Simulation summary

With HSE, we obtain for CaTe3 [Aea2, orthorhombic] a calculated Eg of 0.41 eV.
With GGA-PBEsol, we obtain for Ti4InC2As [P-6m2, hexagonal] a lowest Γ-point phonon frequency excluding acoustic modes (imaginary reported as negative) of 78.00 cm⁻¹, a ρph(300 K) in the ab plane of 29.21 uOhm cm, a phonon-limited electrical resistivity ρc at 300 K of 58.18 uOhm cm, an e-ph coupling constant of 0.559 and an electron mean free path at 300 K of 5.208 nm.
Calculations on 2H-SnS2 [P-3m1] with r2SCAN+D3(BJ) yield a V/N of 23.0 Å3/atom.
With DFT-LDA, we obtain for Ta3NbAsN3 [Cm, monoclinic] a D(E) averaged from about 0.2 eV below to about 0.2 eV above EF of 0.075 states/eV per atom.
With HSE, we obtain for Hf2Ti2N4SO [Amm2, orthorhombic] a V/N of 16.9 Å3/atom.
Calculations on CaGa2Sb2O7 [R32, rhombohedral] with PBEsol+D3(BJ) (remark: doubtful: it includes the strain energy of another functional's geometry) yield a formation energy per atom of -1.92 eV atom⁻¹.
With r2SCAN+SOC, we obtain for MnGaSn [I4mm, tetragonal] (remark: not the ground state) a magnetic moment of 0.82 μB/atom.
With r²SCAN, we obtain for CdHgSe2 [P3m1, trigonal] ((2+2) SL) a V/N of 29.2 Å3/atom.
With PBEsol+DMFT, we obtain for TiRuCoP2 [I-4m2] (on the lattice of ScRuCoP2) a calculated Eg of 0.00 eV.
Calculations on RbTaF3 [Pm-3m] with r²SCAN yield a D(E) averaged from about 0.2 eV below to about 0.2 eV above EF of 1.123 states/eV per atom.
With r2SCAN+D3(BJ), we obtain for VSn3Se8 [P2/m, monoclinic] a lowest Γ-point phonon frequency excluding acoustic modes (imaginary reported as negative) of -65.05 cm⁻¹.
With HISS, we obtain for Ga2NAs [P3m1, trigonal] ((0001) plane strained biaxially by +1%) a calculated Eg of 0.00 eV.
With HSE, we obtain for GaIn3As4 [P2/m, monoclinic] a calculated Eg of 0.00 eV. In experiments on In0.75Ga0.25As (alloy, F-43m), the band gap is 0.57 eV (12 K, band-to-band photoluminescence peak).
With MACE-MPA-0 (machine-learned potential), we obtain for YSc2In3Se6 [C2/m, monoclinic] a V/N of 26.9 Å3/atom.
Calculations on NaLiSc2Te4 [I-4] with HSE yield a calculated Eg of 2.73 eV.
With SOGGA, we obtain for TiPdS2 [R-3m, rhombohedral] a formation energy per atom of -0.94 eV atom⁻¹.
Calculations on W2CSi [Pmm2, orthorhombic] with PET-MAD-S 1.6 (machine-learned potential) yield a G_VRH of 97.94 GPa, a VRH Young's modulus of 261.7 GPa, a Poisson's ratio νH in the Hill approximation of 0.336, a longitudinal sound velocity vl (polycrystalline) of 5.523 km/s, a vt (polycrystal) of 2.746 km/s and an elastic-constant Debye temperature TD of 389.8 K.
With HSE, we obtain for K2CdBr2Cl2 [C2/m] (remark: without LO-TO splitting) a highest phonon wavenumber at q = 0 (without LO–TO splitting) of 232 cm⁻¹.
With DFT-LDA, we obtain for L10 NiFe [P4/mmm, tetragonal] (+3% [100] uniaxial strain) a magnetic moment of 1.49 μB/atom. When unstrained Fe0.5Ni0.5 (alloy, Fm-3m) is measured, the saturation moment per atom is 1.69 μB (experimental value quoted from Swartzendruber et al.).
Calculations on Sc4IrAu [P4/mmm, tetragonal] (at the lattice parameters of Ti4IrAu) with PBEsol+SOC (remark: doubtful) yield a D(E) averaged from about 0.2 eV below to about 0.2 eV above EF of 1.879 states/eV per atom.
With GGA-PBEsol, we obtain for Pb2SnS3 [P-3m1] a formation energy per atom of -0.52 eV atom⁻¹.
With HSE, we obtain for KLi2P [R-3m, rhombohedral] a calculated Eg of 1.31 eV.
With vdW-DF-cx, we obtain for BaVNiP2 [I-4m2, tetragonal] ((110) plane strained biaxially by +1.6%) a D(E) averaged from about 0.2 eV below to about 0.2 eV above EF of 0.470 states/eV per atom, a spin polarization ratio near the Fermi energy of 49.59 % and a largest local spin magnetic moment μ_spin of 0.852 Bohr magnetons.
With HSE, we obtain for TiPtNiZn [I-4m2, tetragonal] (-2.25% [100] uniaxial strain) (remark: doubtful: the average over energy may be far from the value at the Fermi level itself, and can even change the other way) a D(E) averaged from about 0.2 eV below to about 0.2 eV above EF of 0.116 states/eV per atom.
With PET-MAD-S 1.6 (machine-learned potential), we obtain for Nb3V2Cr [Cmmm, orthorhombic] ((001) plane strained biaxially by +1.2%) a total energy per atom referenced to zero strain of 3.184 meV/atom and a mean in-plane normal stress in the tension-positive convention of 2.673 GPa.
Calculations on Rb2ZnGeSe4 [I-42m, tetragonal] with BEEF-vdW yield a G_VRH of 11.08 GPa, a VRH Young's modulus of 27.82 GPa, a c11 of 32.50 GPa, a c12 of 10.35 GPa and a c13 of 5.50 GPa.
Calculations on TiMoCu [P4/nmm, tetragonal] with EAM (force field) (remark: without LO-TO splitting) yield a highest phonon wavenumber at q = 0 (without LO–TO splitting) of 261 cm⁻¹.
Calculations on CrHfWN3 [P3m1, trigonal] with PET-OMat-S (machine-learned potential) yield a c11 of 499.6 GPa, a c12 of 129.1 GPa, a c13 of 124.4 GPa, a c33 of 563.0 GPa and a c44 of -150.0 GPa.
Calculations on ZnCu3O4 [Pmm2] with rVV10 (remark: doubtful) yield a lowest Γ-point phonon frequency excluding acoustic modes (imaginary reported as negative) of 87.19 cm⁻¹.
With SOGGA, we obtain for K3TaS4 [P-43m, cubic] a V/N of 56.3 Å3/atom. When K3TaS4 (Pnma) is measured, the volume is 29.71 Å³/atom (293 K, diffraction).
Calculations on BaMgGa3 [F222] with r²SCAN yield a lattice parameter a of 6.424 Å, a b-axis lattice constant of 6.428 Å, a lattice parameter c of 11.47 Å, a crystallographic density Dx of 5.200 g cm⁻³, a mean nearest-neighbour distance of 2.846 Å and a mean bond length at the Ga site for 4-fold coordination of 2.732 Å.
With HSE, we obtain for CuGe2P3 [Imm2, orthorhombic] (remark: doubtful) a calculated minimum direct band gap of 0.593 eV. In experiments on CuGe2P3 (E1, F-43m), the optical gap is 0.9 eV (powder, 300 K, diffuse reflection).